{"formula": "zinc(II) sulfide", "sg": "P4_2/mnm", "experimental value": "ZnS (sphalerite, F-43m): band gap 3.8 eV (p-type)", "xc": "revPBE", "calculated widest gap near the Fermi level [eV]": 2.855, "calculated gap between filled and empty levels [eV]": 2.855}
{"formula": "Zn3MgO4", "sg": "P3m1", "experimental value": "Mg0.25Zn0.75O (alloy, wurtzite, P63mc): band gap 3.8 eV (film, 300 K, optical absorption)", "xc": "hybrid DFT (HSE06)", "calculated widest gap near the Fermi level [eV]": 2.755, "calculated gap between filled and empty levels [eV]": 2.755}
{"formula": "SnSi5", "sg": "P3m1", "xc": "rSCAN", "calculated widest gap near the Fermi level [eV]": 0.234, "calculated gap between filled and empty levels [eV]": 0.234}
{"formula": "AlInP2", "sg": "P3m1", "case": "Zn_Al defect, 25% Zn substitution", "experimental value": "In0.5Al0.5P (zincblende random alloy, F-43m): smallest direct gap 2.6 eV (film, low-temperature optical absorption)", "xc": "DFT (PBEsol)", "calculated widest gap near the Fermi level [eV]": 1.358, "calculated gap between filled and empty levels [eV]": 0.000}
{"formula": "Al3Ga2As5", "sg": "Cm", "case": "As_Ga× defect (site 2 of 2), 30-atom simulation cell", "xc": "hybrid DFT (HSE06)", "calculated widest gap near the Fermi level [eV]": 0.685, "calculated gap between filled and empty levels [eV]": 0.685}
{"formula": "HAl5O8", "sg": "P63mc", "case": "Zn substituting for Al (site 2 of 3), 1 in 10", "xc": "hybrid DFT (HSE06)", "calculated widest gap near the Fermi level [eV]": 5.527, "calculated gap between filled and empty levels [eV]": 0.000, "net spin moment of the cell [μB]": 1, "largest spin moment on one atom [μB]": 0.257}
{"formula": "Bi2Te2Se", "sg": "P2/m", "experimental value": "Bi2Te2Se (kawazulite, rhombohedral tetradymite-type, R-3m): band gap 0.3 eV (single crystal, 295 K, infrared reflectance with Kramers-Kronig analysis)", "xc": "r²SCAN+D4", "calculated widest gap near the Fermi level [eV]": 0.776, "calculated gap between filled and empty levels [eV]": 0.776}
{"formula": "GeSi4", "sg": "C2", "case": "O_i× defect, 30-atom simulation cell", "experimental value": "Si0.8Ge0.2 (alloy, amorphous): optical gap 1.62 eV (film, hydrogenated (a-Si1-xGex:H), glow discharge)", "xc": "GFN1-xTB (tight binding)", "calculated widest gap near the Fermi level [eV]": 0.485, "calculated gap between filled and empty levels [eV]": 0.485}
{"formula": "kyanite (Al2SiO5)", "experimental value": "band gap 9.4 eV (kyanite, 300 K, normal-incidence specular reflectance)", "xc": "DFT (LDA)", "calculated widest gap near the Fermi level [eV]": 5.716, "calculated gap between filled and empty levels [eV]": 5.716}
{"formula": "W2Mo2S5Se3", "sg": "P3m1", "case": "neutral H interstitial, 36-atom cell", "xc": "PBE+D3(BJ)", "calculated widest gap near the Fermi level [eV]": 0.217, "calculated gap between filled and empty levels [eV]": 0.000}
{"formula": "AlInScN3", "sg": "P3m1", "case": "In_Al× defect, 24-atom simulation cell", "xc": "DFT (PBE)", "calculated widest gap near the Fermi level [eV]": 1.676, "calculated gap between filled and empty levels [eV]": 1.676}
{"formula": "SnGeSiN4", "sg": "Pm", "case": "Bi substituting for Ge (site 1 of 2), 1 in 4", "xc": "PW91", "calculated widest gap near the Fermi level [eV]": 0.565, "calculated gap between filled and empty levels [eV]": 0.000}
{"formula": "Al3Ga4Sb7", "sg": "Cm", "case": "Sb_Ga× defect (site 4 of 4), 42-atom simulation cell", "xc": "PBE0", "remark": "doubtful", "calculated widest gap near the Fermi level [eV]": 1.292}
{"formula": "Ga2S2Te", "sg": "I4_1md", "xc": "PBEsol0", "calculated widest gap near the Fermi level [eV]": 3.593, "calculated gap between filled and empty levels [eV]": 3.593}
{"formula": "Al3LuO6", "sg": "R3", "case": "V_Al× defect (site 1 of 3), 40-atom simulation cell", "xc": "PBE0@PBE", "calculated widest gap near the Fermi level [eV]": 5.300, "calculated gap between filled and empty levels [eV]": 2.507, "net spin moment of the cell [μB]": 3, "largest spin moment on one atom [μB]": 0.300}
{"formula": "BiMgK", "sg": "P4/nmm", "case": "V_Mg× defect, 24-atom simulation cell", "experimental value": "undoped BiMgK (P4/nmm): band gap 0.02 eV (single crystal, 5.2 K, scanning tunnelling spectroscopy)", "xc": "DFT (PBE)", "calculated widest gap near the Fermi level [eV]": 0.301, "calculated gap between filled and empty levels [eV]": 0.000}
{"formula": "calcium tungsten oxide", "sg": "I4_1/a", "case": "Mo_W defect, substituted fraction x = 1/4", "xc": "DFT (PBE)", "calculated widest gap near the Fermi level [eV]": 3.639, "calculated gap between filled and empty levels [eV]": 3.639}
{"formula": "Hf2GeSiO8", "sg": "I-4", "case": "V_Hf× defect (site 2 of 2), 24-atom simulation cell", "xc": "DFT (PBEsol)", "calculated widest gap near the Fermi level [eV]": 4.706, "calculated gap between filled and empty levels [eV]": 0.000}
{"formula": "Sn3ZnO4", "sg": "I4mm", "xc": "HSE03", "calculated widest gap near the Fermi level [eV]": 1.715, "calculated gap between filled and empty levels [eV]": 1.715}
{"formula": "willemite-II silicon nitride", "sg": "I-43d", "case": "Ge_Si defect, substituted fraction x = 1/12", "experimental value": "undoped Si3N4 (amorphous): band gap 5.0 eV (approximate value)", "xc": "GFN1-xTB (tight binding)", "calculated widest gap near the Fermi level [eV]": 3.752, "calculated gap between filled and empty levels [eV]": 3.752}
{"formula": "barium titanium oxide", "sg": "Pm", "case": "V_Ba× defect, 30-atom simulation cell", "experimental value": "undoped BaTiO3 (perovskite, P4mm): band gap 3.3 eV (approximate)", "xc": "hybrid DFT (HSE06)", "calculated widest gap near the Fermi level [eV]": 2.350, "calculated gap between filled and empty levels [eV]": 0.283, "net spin moment of the cell [μB]": 2, "largest spin moment on one atom [μB]": 0.426}
{"formula": "Ge5SnN8", "sg": "Pm", "case": "V_N× defect (site 4 of 8), 28-atom simulation cell", "xc": "DFT (LDA)", "remark": "doubtful", "calculated widest gap near the Fermi level [eV]": 0.516}
{"formula": "Mo4SeS3Te4", "case": "atomically thin sheet", "xc": "DFT (LDA)", "calculated widest gap near the Fermi level [eV]": 1.186, "calculated gap between filled and empty levels [eV]": 1.186}
{"formula": "Cr4AlCuS8", "sg": "I-4m2", "case": "Sn_Cr defect, substituted fraction x = 1/8", "xc": "r²SCAN+rVV10", "calculated widest gap near the Fermi level [eV]": 0.345, "calculated gap between filled and empty levels [eV]": 0.000}